Simulation summary

MnPS₃ (space group C2/m, No. 12), biaxial ε∥ = +1.6%, (001) plane; PBE; largest local spin magnetic moment μ_spin 4.111 Bohr magnetons; vs lab value: unstrained MnPS3 (monoclinic layered, antiferromagnetic, C2/m): ordered moment 4.43 μB (for Mn, neutron powder diffraction)
Gd₆Pt₁₃Ge₄ (gadolinium platinum germanide) (space group Im3̄m, No. 229); PBE+U; largest local spin magnetic moment μ_spin 6.900 Bohr magnetons
wolframite-type NiWO₄; PBE; largest local spin magnetic moment μ_spin 1.551 Bohr magnetons; vs lab value: ordered moment 2.25 μB (for Ni, by neutron diffraction, on a single crystal)
CuMnO₂ (copper manganese oxide) (space group P1̄, No. 2); PBE; largest local spin magnetic moment μ_spin 3.550 Bohr magnetons; vs lab value: ordered moment 3.05 μB (triclinic, magnetically ordered, powder, for Mn, earlier neutron diffraction)
Li3SbNi2O6 (space group C2/m), C2/m order with 56% unlike pairs; SCAN; largest local spin magnetic moment μ_spin 1.657 Bohr magnetons; vs lab value: Li3SbNi2O6 (C2/m): ordered moment 1.62 μB (for Ni, low-temperature neutron powder diffraction)
K₃V₂SbO₆ (space group C2/m, No. 12); PBE+U; largest local spin magnetic moment μ_spin 2.620 Bohr magnetons
LiVF3 (space group R-3), +1% biaxial strain in the (0001) plane; WC; largest local spin magnetic moment μ_spin 2.296 Bohr magnetons
MnPtO₃ (manganese platinum oxide) (space group R3c, No. 161); WC; largest local spin magnetic moment μ_spin 3.442 Bohr magnetons
CdMnTe₂ (cadmium manganese telluride) (space group Cm, No. 8), +0.75% strain applied along the [010] axis; PBEsol; largest local spin magnetic moment μ_spin 4.009 Bohr magnetons; strain energy per atom 0.191 meV atom⁻¹; σ (uniaxial, tension positive) 0.283 GPa
NaLiCr₂F₈ (sodium lithium chromium fluoride) (space group Immm, No. 71), biaxial ε∥ = +0.8%, (100) plane; revPBE; largest local spin magnetic moment μ_spin 2.771 Bohr magnetons
Nb₃VO₈ (niobium vanadium oxide) (space group Cmmm, No. 65), -3% strain applied along the [010] axis; PBEsol (remark: not the ground state; doubtful: the result may have an error that comes from the set-up or the analysis); largest local spin magnetic moment μ_spin 1.439 Bohr magnetons
K₃CrF₇ (potassium chromium fluoride) (space group P4/mbm, No. 127), -1.5% strain applied along the [100] axis; PBE; largest local spin magnetic moment μ_spin 1.843 Bohr magnetons; strain energy per atom 0.126 meV atom⁻¹; σ (uniaxial, tension positive) -0.191 GPa
Ag₂GaVTe₄ (silver gallium vanadium telluride) (space group I4̄, No. 82), +2% strain applied along the [001] axis; BLYP; largest local spin magnetic moment μ_spin 2.076 Bohr magnetons; strain energy per atom 0.570 meV atom⁻¹; σ (uniaxial, tension positive) 0.428 GPa
AgCrSe₂ (silver chromium selenide) (space group R3m, No. 160), antiferromagnetic order between adjacent (101̄0) planes; HSE03; largest local spin magnetic moment μ_spin 3.050 Bohr magnetons; vs lab value: AgCrSe2 (R3m): ordered moment 2.55 μB (for Cr, powder neutron diffraction)
BiMn₂NiO₆ (bismuth manganese nickel oxide) (space group Cmcm, No. 63); r2SCAN; largest local spin magnetic moment μ_spin 3.480 Bohr magnetons
HfMoS₄ (hafnium molybdenum sulfide), two-dimensional crystal; HSE06 (remark: doubtful); largest local spin magnetic moment μ_spin 1.457 Bohr magnetons
TlMnVF7 (space group Cmcm); PBE+U; largest local spin magnetic moment μ_spin 4.660 Bohr magnetons
Mg4V2O7 (space group Cmce); r2SCAN; largest local spin magnetic moment μ_spin 1.760 Bohr magnetons
Fe₃NiO₄ (iron nickel oxide) (space group Pmmm, No. 47), biaxial ε∥ = +2%, (001) plane; LDA; largest local spin magnetic moment μ_spin 3.619 Bohr magnetons
Mn₅S₈ (manganese sulfide) (space group C2/m, No. 12); PBEsol (remark: doubtful); largest local spin magnetic moment μ_spin 1.970 Bohr magnetons
HfVTi₂O₈ (hafnium vanadium titanium oxide) (space group Cmmm, No. 65), +0.8% strain applied along the [100] axis; PBEsol; largest local spin magnetic moment μ_spin 0.862 Bohr magnetons; strain energy per atom 0.744 meV atom⁻¹; σ (uniaxial, tension positive) 3.109 GPa
VPtTe₄ (vanadium platinum telluride) (space group P2/m, No. 10); HSEsol; largest local spin magnetic moment μ_spin 1.946 Bohr magnetons
Ca₇FePt₂O₁₂ (calcium iron platinum oxide) (space group R32, No. 155); r2SCAN; largest local spin magnetic moment μ_spin 3.600 Bohr magnetons
Cr₂OSBr₂ (space group Pmm2, No. 25); rev-vdW-DF2; largest local spin magnetic moment μ_spin 2.960 Bohr magnetons